First-principles data

According to r²SCAN+rVV10, Tb<sub>4</sub>N<sub>2</sub>Se<sub>3</sub> (C2/m) has an average volume per atom of 22.9 A^3/atom. Measurements on it find a volume of 23.02 Å³/atom (diffraction).
At the r²SCAN+rVV10 level, TlPSe2S (Cmmm) shows a static dielectric constant of 15.0.